First-principles data

Within HSE06 hybrid DFT, AgAu₃Ge [C2/c, No. 15] is found to have a density of states within about 0.2 eV of the Fermi level of 0.243 states/eV per atom. BiVF₆ [R3̄, No. 148] was studied in PBEsol+SOC, where its density of states within about 0.2 eV of the Fermi level equals 0.954 states/eV per atom, its largest spin moment on one atom equals 1.829 μB and its largest orbital moment on one atom, in size equals 0.154 μB. PtCu₃Al₃ [R3m, No. 160] was studied in SOGGA, where its density of states within about 0.2 eV of the Fermi level equals 0.340 states/eV per atom. Within DFT-LDA, Mn₃Fe₂Ni₂ [R3m, No. 160] is found to have a density of states within about 0.2 eV of the Fermi level of 1.570 states/eV per atom. TiPt2Se3Te3 [P3m1] was studied in r2SCAN+rVV10, where its density of states within about 0.2 eV of the Fermi level equals 0.358 states/eV per atom. Y₂Mn₃NiSi₄ [P4̄m2, No. 115] was studied in r2SCAN meta-GGA, where its density of states within about 0.2 eV of the Fermi level equals 0.435 states/eV per atom and its largest spin moment on one atom equals 3.339 μB. Pd₃Sn [P6₃/mmc, No. 194] was studied in LDA (VWN), where its density of states within about 0.2 eV of the Fermi level equals 0.351 states/eV per atom. Within DFT (PBEsol), Ni₃Co [P6₃/mmc, No. 194] (+2.4% biaxial strain in (0001), no Poisson relaxation) is found to have a density of states within about 0.2 eV of the Fermi level of 1.623 states/eV per atom, a spin polarisation near the Fermi level of -80.31 %, a largest spin moment on one atom of 1.775 μB, an energy relative to the unstrained cell of 18.80 meV/atom and a mean in-plane stress, positive in tension of 11.21 GPa. Experiment gives unstrained Ni3Co (Fm-3m) an ordered moment of 1.9 μB (for Co, neutron diffraction). Within mBEEF, La3PbN2 [I4/mmm] (on the lattice of La3SnN2) is found to have a density of states within about 0.2 eV of the Fermi level of 0.534 states/eV per atom. BaIrSiO₆ [P312, No. 149] was studied in v2-sregTM (remark: doubtful: the run may have ended in a false, metastable or unconverged electronic or spin state), where its density of states within about 0.2 eV of the Fermi level equals 0.351 states/eV per atom, its spin polarisation near the Fermi level equals 41.95 % and its largest spin moment on one atom equals 1.350 μB. TiSiGe [Amm2] (+1.5% biaxial strain in the (010) plane) was studied in DFT (PBEsol), where its density of states within about 0.2 eV of the Fermi level equals 0.280 states/eV per atom, its energy relative to the unstrained cell equals 5.103 meV/atom and its mean in-plane stress, positive in tension equals 3.625 GPa. Within rev-vdW-DF2, MgPd6In [P4/mmm] is found to have a density of states within about 0.2 eV of the Fermi level of 0.995 states/eV per atom. Within LDA (VWN), NbCo₃Si₄ [R3, No. 146] is found to have a density of states within about 0.2 eV of the Fermi level of 0.836 states/eV per atom. Within vdW-DF, Sc₅Co [C2/m, No. 12] (biaxial ε∥ = -1%, (001) plane) is found to have a density of states within about 0.2 eV of the Fermi level of 1.366 states/eV per atom. ScCuNiGe₂ [I4̄m2, No. 119] (in the YCuNiGe₂ lattice) was studied in DFT-LDA, where its density of states within about 0.2 eV of the Fermi level equals 0.429 states/eV per atom. Within HSE06 hybrid DFT, NiCo₆Ge [P6̄m2, No. 187] (+1.5% biaxial strain in (0001), no Poisson relaxation) is found to have a density of states within about 0.2 eV of the Fermi level of 0.204 states/eV per atom, a spin polarisation near the Fermi level of -20.40 % and a largest spin moment on one atom of 2.042 μB. Fe₃Sn [P6₃/mmc, No. 194] (biaxial ε∥ = +1%, (101̄0) plane) was studied in TM, where its density of states within about 0.2 eV of the Fermi level equals 0.594 states/eV per atom, its spin polarisation near the Fermi level equals -2.80 % and its largest spin moment on one atom equals 2.325 μB. As measured, unstrained Fe3Sn (P63/mmc) has an ordered moment of 2.2 μB (for Fe, saturation magnetisation). Within r2SCAN+SOC, Fe6O [P-31m] is found to have a density of states within about 0.2 eV of the Fermi level of 0.694 states/eV per atom, a largest spin moment on one atom of 2.928 μB and a largest orbital moment on one atom, in size of 0.064 μB. Ca₂In [Cmcm, No. 63] was studied in r2SCAN+rVV10 (remark: doubtful), where its density of states within about 0.2 eV of the Fermi level equals 0.690 states/eV per atom. MoMnAs [P4/nmm, No. 129] was studied in DFT (PBEsol) (remark: not the ground state), where its density of states within about 0.2 eV of the Fermi level equals 0.887 states/eV per atom, its spin polarisation near the Fermi level equals -20.75 %, its largest spin moment on one atom equals 2.827 μB, its magnetocrystalline anisotropy (positive for an easy axis) equals -0.170 meV/atom, its magnetocrystalline anisotropy per volume (positive for an easy axis) equals -1.823 MJ/m³ and its orbital moment of the most magnetic element equals 0.032 μB. Within DFT-LDA, ScV2In4 [I4/mmm] (at 8 GPa) is found to have a density of states within about 0.2 eV of the Fermi level of 0.649 states/eV per atom. MnPt₆Ni [P4/mmm, No. 123] was studied in DFT-LDA, where its density of states within about 0.2 eV of the Fermi level equals 1.321 states/eV per atom, its spin polarisation near the Fermi level equals 11.53 %, its largest spin moment on one atom equals 3.491 μB, its magnetocrystalline anisotropy (positive for an easy axis) equals -0.294 meV/atom, its magnetocrystalline anisotropy per volume (positive for an easy axis) equals -3.391 MJ/m³ and its orbital moment of the most magnetic element equals 0.065 μB. Within DFT (PBEsol), CuAg [Pmma] (on the lattice of AgAu) is found to have a density of states within about 0.2 eV of the Fermi level of 0.346 states/eV per atom. Within DFT (PBEsol), MnFe5Ni [R3m] (remark: doubtful) is found to have a density of states within about 0.2 eV of the Fermi level of 1.415 states/eV per atom, a spin polarisation near the Fermi level of 3.25 % and a largest spin moment on one atom of 1.585 μB. Within DFT (PBEsol), SrMnHgGa₂ [P4/mmm, No. 123] is found to have a density of states within about 0.2 eV of the Fermi level of 0.350 states/eV per atom, a spin polarisation near the Fermi level of -15.60 % and a largest spin moment on one atom of 1.118 μB. ZrCr₄Co [P4/mmm, No. 123] was studied in PBEsol+SOC (remark: doubtful), where its density of states within about 0.2 eV of the Fermi level equals 1.091 states/eV per atom, its largest spin moment on one atom equals 1.714 μB and its largest orbital moment on one atom, in size equals 0.037 μB. Within WC, Sr2Pd2Al [Fdd2] is found to have a density of states within about 0.2 eV of the Fermi level of 0.535 states/eV per atom. Within BEEF-vdW, Sr₄Se₃ [R3̄m, No. 166] (in the Ca₄Se₃ lattice) is found to have a density of states within about 0.2 eV of the Fermi level of 0.272 states/eV per atom. Hf₆CN₂ [P3̄1m, No. 162] (-1.5% biaxial strain in (101̄0), no Poisson relaxation) was studied in r2SCAN-L, where its density of states within about 0.2 eV of the Fermi level equals 0.808 states/eV per atom. Mg₆ZnAl [P4/mmm, No. 123] was studied in DFT-LDA, where its density of states within about 0.2 eV of the Fermi level equals 0.392 states/eV per atom. Rh₂NiCuAl₄ [Amm2, No. 38] was studied in r2SCAN-L, where its density of states within about 0.2 eV of the Fermi level equals 0.387 states/eV per atom. TiRuIr2Si5 [P3m1] was studied in DFT (PBEsol), where its density of states within about 0.2 eV of the Fermi level equals 0.478 states/eV per atom.